Simulation summary

Crystal, Symmetry, Case, Theory, Remark, Result, experiment
ZrAgTeSe, R3m, at a pressure of 8 GPa, PET-OMAD-S (machine-learned potential), -, average volume per atom 20.7 Å3/atom, -
Y3GeN3O2, Fmm2, on the lattice of La3GeN3O2, HSE06@PBE, "doubtful: a control may not isolate what it is meant to, or may not be quite as described", theoretical E_g 3.74 eV, -
ZrMoSiGe, Pmmm, at 3 GPa, r2SCAN, -, unit cell dimension a 3.517 Å; lattice constant b 3.986 Å; unit-cell parameter c 4.638 Å; mass density 7.353 g/cm³; average nearest-neighbor distance 2.658 Å; shortest Mo–neighbor distance in the first coordination shell 2.658 Å, -
LaTaO₄, P4̄m2, -, GW (G₀W₀@PBEsol), -, theoretical E_g 3.26 eV, -
SnGeO4, P2/c, +2% biaxial strain in the (001) plane, SCAN, doubtful, orientationally averaged effective hole mass (harmonic average) 3.106 m0, -
HfZr₂Cr, Pmmm, -, PBEsol, -, mean density of states in a window of roughly ±0.2 eV centred on E_F 1.481 states/eV per atom; mean Fermi speed 3.244 10⁵ m/s; near-E_F spin polarization -17.12 %; largest on-site spin moment 2.238 μB, -
Cs₂Pb₂Br₃I₃, Cmmm, -, PBEsol, -, formation energy per atom -1.29 eV/atom, -
Au5HI4, I4/mmm, -, r²SCAN+D3(BJ), -, mass density 7.895 g/cm³; average nearest-neighbor distance 2.293 Å; unit cell dimension a 12.11 Å; unit-cell parameter c 4.285 Å; mean I-site bond distance (CN = 2) 2.692 Å, -
In₂O₃, Pnma, -, r2SCAN, doubtful: it includes the strain energy of another functional's geometry, formation energy per atom -1.64 eV/atom, In2O3 (Ia-3): formation enthalpy -930.9 kJ/mol (298 K)
zinc-blende GeC, F-43m, -, GFN1-xTB (tight binding), -, incompressibility 159 GPa, -
FeSe, Fm-3m, at 3 GPa, PBE, -, total magnetic moment per atom 1.39 μB per atom, -
GeSb2Se4, -, "sheet, +2% uniaxial strain in its plane, at right angles to a shortest lattice vector", RPBE, doubtful, CBM depth below vacuum 4.74 eV, -
ZnSnGe₂O₇, C2, -, PBEsol, -, m_e* 0.25 m0, -
BN, F-43m, "+2% biaxial strain in the (001) plane, other dimensions held", GW (G₀W₀@PBE), -, theoretical minimum direct band gap 10.52 eV, "BN (hexagonal layered, P63/mmc): smallest direct gap 6.36 eV (film, 300 K, photocurrent excitation spectroscopy)"
InN, F-43m, -, PBE, without LO-TO splitting, maximum zone-center phonon frequency (no LO-TO splitting) 431 1/cm, "InN (F-43m): highest zone-centre phonon 457 cm⁻¹ (film, Raman scattering)"
LiYSi2O6, P4/mmm, at 4 GPa, PET-OMat-S (machine-learned potential), -, average volume per atom 9.0 Å3/atom, -